DFT results

Within PBE, CdZnO2 (space group P-4m2) (+1.5% uniaxial strain along [100], other dimensions held) is found to have an average nearest-neighbor distance of 2.075 Å, a min. Cd–1NN distance of 2.226 Å and a distance from cadmium to the furthest atom in its first coordination sphere of 2.227 Å.
LiCl (space group P63mc) was studied in PBE+D3, where its calculated electronic band gap equals 6.05 eV. In experiments on LiCl (Fm-3m), the band gap is 9.4 eV.
Ba$_{3}$SrSi$_{8}$ (space group R32, no. 155) (biaxial ε$_{∥}$ = -0.8%, (11$\bar{2}$0) plane) was studied in PBEsol, where its length of lattice vector c equals 11.42 Å, its ρ equals 4.194 g/cm^3, its average nearest-neighbor distance equals 2.694 Å, its min. Sr–1NN distance equals 3.265 Å, its distance from strontium to the furthest atom in its first coordination sphere equals 3.303 Å and its perpendicular strain ε$_{⊥}$ along the (11$\bar{2}$0) normal equals 0.480 %.
A two-dimensional crystal of In$_{2}$SeS was studied in LDA, where its lowest optical phonon frequency at Γ (imaginary shown as negative) equals 39.90 1/cm.
Within WC, AuAg (space group Pm$\bar{3}$m, no. 221) is found to have a formation enthalpy of -0.02 eV/atom. As measured, Ag0.5Au0.5 (alloy, Fm-3m) has a formation enthalpy of -0.95 kcal/mol (solid solution).
A two-dimensional crystal of GeSb$_{2}$Se$_{2}$Te$_{2}$ (ε$_{biax}$ = +1.2% in plane) was studied in rev-vdW-DF2 (remark: doubtful), where its valence band maximum below the vacuum level equals 6.03 eV.
MgSnO$_{3}$ (space group R32, no. 155) (at 5 GPa) was studied in PBEsol, where its a equals 5.209 Å, its length of lattice vector c equals 14.02 Å, its ρ equals 5.777 g/cm^3, its average nearest-neighbor distance equals 2.025 Å and its average Mg-site bond length (6 nearest neighbors) equals 2.095 Å.
Within LDA, ZnB2CSi (space group Pmn21) (at 3 GPa) is found to have a volume per atom of 11.4 Å^3/atom.
Within PBE, Li$_{4}$CuCoO$_{4}$ (space group P2/m, no. 10) (biaxial ε$_{∥}$ = -1%, (001) plane) is found to have a maximum spin magnetic moment on a single atom of 0.963 Bohr magnetons, an elastic strain energy of 1.629 meV per atom and an average in-plane stress (tensile positive) of -2.389 GPa.
Na$_{2}$WO$_{4}$ (space group Fd$\bar{3}$m, no. 227) was studied in HSE06@PBE, where its calculated electronic band gap equals 6.66 eV.
RbCuMnS$_{2}$ (space group I$\bar{4}$m2, no. 119) was studied in mBJ, where its maximum spin magnetic moment on a single atom equals 4.290 Bohr magnetons.
Ga3Al3AsP5 (space group P1) (at 1.5 GPa) was studied in GFN1-xTB (tight binding), where its volume per atom equals 21.5 Å^3/atom.
Within HSE06, Ba$_{3}$FeN$_{3}$ (space group P6$_{3}$/m, no. 176) is found to have a total magnetic moment per atom of 0.00 μB per atom.
AlB$_{2}$N$_{3}$ (space group Cmc2$_{1}$, no. 36) (+3.6% [010]/[001] shear strain) was studied in HSE06+D3(BJ), where its calculated direct band gap equals 5.774 eV.
Cu2InGaO4 (space group P-6m2) was studied in MACE-MPA-0 (machine-learned potential), where its formation enthalpy equals -1.33 eV/atom.
Within PBEsol, Sc$_{6}$TiTe$_{2}$ (space group P$\bar{6}$2m, no. 189) (in the unit cell of Sc$_{6}$NiTe$_{2}$) is found to have an average nearest-neighbor distance of 2.835 Å and an average Ti-site bond length (6 nearest neighbors) of 2.666 Å.
WN (space group P6$_{3}$mc, no. 186) was studied in PBEsol, where its ρ equals 16.42 g/cm^3, its average nearest-neighbor distance equals 2.154 Å, its a equals 5.673 Å, its length of lattice vector c equals 5.741 Å and its average W-site bond length (6 nearest neighbors) equals 2.180 Å. Measurements on WN (hexagonal, P-6m2) find a density of 15940 kg/m³.
tetragonal CeCo2SnGe (space group I4mm) was studied in PET-OMat-S (machine-learned potential), where its lowest optical phonon frequency at Γ (imaginary shown as negative) equals 92.94 1/cm.
Within PBEsol, PbCdSTe (space group Pmm2, no. 25) is found to have a mean magnitude of the group velocity on the Fermi surface of 5.736 10⁵ m/s.
Within revPBE, Hf$_{3}$TiO$_{8}$ (space group P$\bar{4}$m2, no. 115) (remark: doubtful: it includes the strain energy of another functional's geometry) is found to have a formation enthalpy of -3.17 eV/atom.
Within MS2, Ga$_{2}$AlBAs$_{4}$ (space group Pm, no. 6) (uniaxially strained by +1.5% along [100]) is found to have a reciprocal of the direction-averaged inverse hole effective mass of 0.168 m_e.
Ta$_{2}$VN$_{3}$ (space group P$\bar{6}$m2, no. 187) was studied in PBE, where its ρ equals 12.27 g/cm^3, its average nearest-neighbor distance equals 2.172 Å, its a equals 2.901 Å, its length of lattice vector c equals 8.446 Å and its average Ta-site bond length (6 nearest neighbors) equals 2.218 Å.
HfZr$_{2}$TiO$_{8}$ (space group I$\bar{4}$, no. 82) (uniaxially strained by +2% along [110]) was studied in MACE-MPA-0 (machine-learned potential), where its volume per atom equals 11.4 Å^3/atom.
CdZnSSe (space group P3m1, no. 156) (+1.12% [0001]/[11$\bar{2}$0] shear strain) was studied in PBE, where its elastic strain energy equals 0.173 meV per atom and its tangential stress equals 0.198 GPa.